First-principles data

We ran r2SCAN+rVV10 on intermetallic NaPb2Sn in P4/mmm and found that its volume is 27.7 Å³/atom.
We ran r2SCAN on RbPb(CO3)Cl in P-6m2 and found that its volume is 20.5 Å³/atom.
We ran HSE06 on BaHgSbH in P3m1 and found that its volume is 25.9 Å³/atom.
We ran r2SCAN+rVV10 on Hg2Mo3Te3 (mercury molybdenum telluride) in P-6m2 and found that its volume is 27.7 Å³/atom.
When Rb7Au5O2 (rubidium gold oxide) in Immm is calculated with r2SCAN, the volume is 31.4 Å³/atom. In experiments on Rb7Au5O2 (Immm), the volume is 31.53 Å³/atom (diffraction).
When intermetallic RhHg2 in I4/mmm is calculated with r2SCAN, the volume is 18.8 Å³/atom. In experiments on RhHg2 (P4/mmm), the volume is 20.70 Å³/atom (diffraction).
When TlSH in P2_1/m is calculated with r2SCAN+rVV10, the volume is 20.6 Å³/atom.
When mercury(II) molybdate (HgMoO4) in C2/c is calculated with r2SCAN+D4, the volume is 13.6 Å³/atom. Experiment gives it a volume of 13.58 Å³/atom (diffraction).
We ran PBEsol on LiBaIrH6 in P3m1 and found that its volume is 11.6 Å³/atom.
When LaB2N3 in P6_3/mcm is calculated with r2SCAN, the volume is 11.6 Å³/atom.
When Ti3Se4 (titanium selenide) in C2/m is calculated with r2SCAN, the volume is 20.2 Å³/atom.
When Rb2KO(NO2) in I4cm is calculated with r2SCAN, the volume is 21.2 Å³/atom.